Simulation summary

Cu4BiP10 (R3m), neutral P vacancy (site 2 of 4), 30-atom cell, from the pure elements by DFT-HSE06 (remark: doubtful: it includes the strain energy of another functional's geometry) -> E$_{form}$ 2.16 eV
VPt$_{4}$ (C2/m, monoclinic), $\mathrm{W_{V}}$, 1 in 6 by PET-OMat-S (machine-learned potential) -> substitution energy E$_{sub}$ 0.43 eV
Y$_{2}$HfO$_{5}$ (C2/c, monoclinic), neutral $\mathrm{V_{O}}$ (site 3 of 3), 32-atom cell by LC-ωPBE -> calculated energy gap between occupied and unoccupied states 7.076 eV
FeCoSb$_{4}$ (P2/m, monoclinic), (110) facet, 11.2 Å film by DFT-HSE06 -> average DOS within approximately ±0.2 eV of the Fermi level 0.102 states/eV per atom, DOS spin polarization near E$_{F}$ 41.26 %, largest atomic spin magnetic moment 2.481 Bohr magnetons
Pb$_{2}$CdSn$_{2}$S$_{5}$ (R$\bar{3}$m, rhombohedral), (11$\bar{2}$0) facet, 8.1 Å film by DFT-HSE06 -> calculated electronic band gap 1.81 eV
Sc$_{2}$S$_{3}$ (C2/c, monoclinic), (010) facet, 16.3 Å film by DFT-r2SCAN -> calculated min. direct gap 1.583 eV; vs measured: bulk Sc2S3 (Fddd): band gap 2.53 eV (powder, diffuse reflection spectroscopy)
Mg2GaAl3O8 (R3m) by DFT-HSE06 -> formation energy per atom -2.92 eV/atom
Ca2BiAs (P4/mmm), (110) surface, 10.0 Å film by DFT-r2SCAN -> workfunction 3.77 eV